Calculated properties

Cs2HfCl6 (space group Fm-3m) | DFT (PBEsol) | lattice constant a 10.30 Å; vs observed: a = 10.299 Å (12 K, powder X-ray diffraction)
InScY₆N₈ (space group C2/m, monoclinic), Zr-on-Y substitution (Zr_Y) (site 2 of 3), 1 in 12 | DFT (PBE) | lattice constant a 22.19 Å | lattice constant b 3.407 Å | lattice constant c 5.914 Å | mean distance from the doped site to its 6 nearest neighbours 2.328 Å | change in volume per atom -1.557 %
SbGaSe2Te (space group Cm) | PBE+D3(BJ) | lattice constant a 18.76 Å | lattice constant b 3.948 Å | lattice constant c 6.914 Å | density 6.233 g/cm³ | mean distance to the nearest neighbour 2.725 Å | β of the conventional cell 96.89 °
NbTa₂N₃ (space group P-6, hexagonal), C-on-N substitution (C_N), 1 in 18 | DFT (PBE) | lattice constant a 5.237 Å | lattice constant c 2.923 Å | mean distance from the doped site to its 5 nearest neighbours 2.151 Å | change in volume per atom 0.256 %
La2C2IBr, sheet | DFT (PBEsol) | lattice constant a 4.064 Å | lattice constant b 7.456 Å | mean distance to the nearest neighbour 2.314 Å | height between the outermost atoms 7.089 Å | mean distance from C to its nearest neighbour 1.323 Å
Hf₂CO (space group R-3m, rhombohedral), Ti-on-Hf substitution (Ti_Hf), 1 in 14 | DFT (r2SCAN) | lattice constant a 3.233 Å | lattice constant c 16.01 Å | mean distance from the doped site to its 6 nearest neighbours 2.286 Å | change in volume per atom -1.050 %
Ti₂SiGe₃ (space group P2/c, monoclinic) | DFT (PBEsol) | lattice constant a 4.933 Å | lattice constant b 8.446 Å | lattice constant c 4.994 Å | density 6.269 g/cm³ | mean distance to the nearest neighbour 2.589 Å | β of the conventional cell 119.5 °
zinc-blende GaSb | DFT (LDA) | lattice constant a 6.048 Å | density 5.750 g/cm³ | mean distance to the nearest neighbour 2.619 Å | shortest distance between two atoms 2.619 Å; vs observed: a = 6.095 Å (zincblende, 77 K), density = 5.619 g/cm³ (sphalerite)